First-principles data

According to r2SCAN+rVV10, KYAs2O7 (C2) has an atomic volume of 15.1 A^3/atom.
At the r2SCAN+rVV10 level, Ba3Au2F4 (I4/mmm) shows an atomic volume of 22.6 A^3/atom.
At the r2SCAN level, orthorhombic RhSn2 (Cmce, No. 64) shows an atomic volume of 20.5 A^3/atom. In experiments on RhSn2 (I4/mcm), the volume is 19.37 Å³/atom (diffraction).
According to r2SCAN+rVV10, S2O5 (P-1) has an atomic volume of 13.7 A^3/atom.
According to vdW-DF-cx, hexagonal TlTaS2 (P-6m2, No. 187) has an atomic volume of 21.6 A^3/atom.
At the HSE06 level, SrNbO2N (Ima2) shows an atomic volume of 13.0 A^3/atom.
At the r2SCAN+rVV10 level, tetragonal TiReRuSb (P4/nmm, No. 129) shows an atomic volume of 15.4 A^3/atom.
At the r2SCAN level, tetragonal NaLi2BN2 (I4mm, No. 107) shows an atomic volume of 10.6 A^3/atom.
According to r2SCAN, tetragonal Mo2TcB2 (P4/mbm, No. 127) has an atomic volume of 11.1 A^3/atom.
At the r2SCAN level, monoclinic K2Na3NpO6 (C2/m, No. 12) shows an atomic volume of 15.6 A^3/atom.
At the HSE06+D3 level, KZnSb (P4/nmm) shows an atomic volume of 26.7 A^3/atom. Experimentally, KZnSb (P63/mmc) has a volume of 31.24 Å³/atom (diffraction).
According to r2SCAN+rVV10, rhombohedral Tl2(BH4)Br (R3m, No. 160) has an atomic volume of 18.5 A^3/atom.